## GeFBr (C2/m)
DFT (LDA) results
average volume per atom: 21.0 Å³ per atom

## Sn4Ge4SeSTe6 (Pm), ε_biax = +1% in the (001) plane
DFT-PBEsol results
average volume per atom: 27.2 Å³ per atom

## Sb4As2TeS3 (Cm), +1.6% uniaxial strain along [010]
r2SCAN+D3(BJ) results
average volume per atom: 26.1 Å³ per atom

## PdMoNb6 (Cmmm)
DFT-PBEsol results
average volume per atom: 16.8 Å³ per atom

## Al2In3As5 (R3m)
PET-OMat-S (machine-learned potential) results
average volume per atom: 27.1 Å³ per atom

## CsCl-type RuV, at a pressure of 8 GPa
hybrid DFT (HSE06) results
average volume per atom: 12.8 Å³ per atom
lab value: RuV (Pm-3m) at ambient pressure: volume 13.50 Å³/atom (diffraction)

## Cu6Pt5Ni3Co2 (P1), P1-ordered, unlike-pair fraction 59%
EAM (force field) results
average volume per atom: 12.1 Å³ per atom

## rocksalt strontium oxide (Fm-3m)
MS2 results
average volume per atom: 17.2 Å³ per atom
lab value: volume 17.18 Å³/atom (diffraction)

## IrWO4 (Cmmm)
DFT-PBEsol results
average volume per atom: 11.0 Å³ per atom

## InSc2YN4 (Cm)
PET-OMat-S (machine-learned potential) results
average volume per atom: 12.7 Å³ per atom

## Cd2Pb3S2Te3 (Cm)
DFT-PBEsol results
average volume per atom: 27.7 Å³ per atom

## K2CaPbI6 (Fm-3m)
DFT (r2SCAN) results
average volume per atom: 48.7 Å³ per atom

## Zn2Ca3Sr3 (Pmma)
PET-OMat-S (machine-learned potential) results
average volume per atom: 37.6 Å³ per atom

## AlCuNi (Imma), at a pressure of 4.5 GPa
hybrid DFT (HSE06) results
average volume per atom: 12.1 Å³ per atom

## 1T-tantalum disulfide (P-3m1)
r2SCAN+rVV10 results
average volume per atom: 19.4 Å³ per atom
lab value: TaS2 (Fmm2): volume 35.06 Å³/atom (diffraction)

## Cu7S5SeTe (R3m)
DFT (r2SCAN) results
average volume per atom: 18.6 Å³ per atom

## SnIn4Sb2Se (Aem2)
PET-OMAD-S (machine-learned potential) results
average volume per atom: 33.5 Å³ per atom

## hafnium germanate (Cmmm), ε_biax = -2.4% in the (100) plane
WC results
average volume per atom: 10.7 Å³ per atom
lab value: unstrained HfGeO4 (I41/a): volume 10.34 Å³/atom (diffraction)

## InScTe2 (R-3m)
SG4 results
average volume per atom: 28.6 Å³ per atom

## Hg2CdMgTe4 (I-42m)
DFT (LDA) results
average volume per atom: 33.1 Å³ per atom

## nickel, ε_biax = +1% in the (110) plane
SevenNet-0 (machine-learned potential) results
average volume per atom: 10.9 Å³ per atom
lab value: unstrained Ni (Fm-3m): volume 10.94 Å³/atom (diffraction)

## laitakarite (Bi4Se3), ε_[0001] = -1.2%, uniaxial
PET-OMat-S+D3(BJ) (machine-learned potential) results
average volume per atom: 29.8 Å³ per atom
lab value: unstrained Bi4Se3 (R-3m): volume 30.08 Å³/atom (diffraction)

## CuAsSe4 (C2/m)
r2SCAN+D3(BJ) results
average volume per atom: 19.6 Å³ per atom

## AlBAs2 (Cm)
PET-OMAD-S (machine-learned potential) results
average volume per atom: 18.1 Å³ per atom